How well do first-principles methods describe Fe2P2O7 (P-1)?

### Volume
| source | value | notes |
|---|---|---|
| DFT-HSE06 | 11.47 Å³/atom | calculated |
| DFT-r2SCAN | 11.17 Å³/atom | calculated |
| r2SCAN+U | 11.21 Å³/atom | calculated |
| experiment | 11.12 Å³/atom | diffraction |